Simulation summary

- ZnBe₃Te₄ (I4̄2m, #121): r²SCAN theoretical bandgap energy 2.4 eV
- stannite Cu₂BeSnS₄: HSE theoretical bandgap energy 1.2 eV
- AgReO₄ (I4₁/a, #88): DD-r²SCANH with spin-orbit coupling theoretical bandgap energy 4.3 eV
- Na₂CuP₂O₇ (C2/c, #15): r²SCAN+U theoretical bandgap energy 2.6 eV
- CuZn₂AlSe₄ (I4̄2m, #121): DD-r²SCANH with spin-orbit coupling theoretical bandgap energy 2.5 eV
- CaCe₂N₃ (C2/m, #12): r²SCAN theoretical bandgap energy 0.0 eV
- ordered Mg₀.₇₅Hg₀.₂₅Te (P4̄3m, #215): G0W0 with spin-orbit coupling theoretical bandgap energy 2.2 eV
- ZrOS (P2₁3, #198): TASK theoretical bandgap energy 3.4 eV
- LiScSi₂O₆ (C2/c, #15): GW (G0W0 from r²SCAN) theoretical bandgap energy 8.9 eV
- AgZn₂F₅ (Cmcm, #63): HSE theoretical bandgap energy 3.4 eV
- NaCuSe₂ (Pnnm, #58): r²SCANh theoretical bandgap energy 1.1 eV
- bixbyite In2O3 (Ia-3): HSE theoretical bandgap energy 2.6 eV; vs experiment: band gap = 2.93 eV (bixbyite)
- Mg₂Ga₂Se₄S (P3̄m1, #164): an optimally tuned hybrid with spin-orbit coupling theoretical bandgap energy 2.1 eV
- Tm₃B₅O₁₂ (Pmna, #53): DD-r²SCANH (remark: 4f levels left out) theoretical bandgap energy 8.7 eV
- DyTaO4 (P2/c): r²SCAN0 (remark: 4f levels left out) theoretical bandgap energy 6.9 eV
- Sr2Ta2O7 (Fd-3m): HSE theoretical bandgap energy 3.1 eV; vs experiment: Sr2Ta2O7 (Cmcm): band gap = 4.6 eV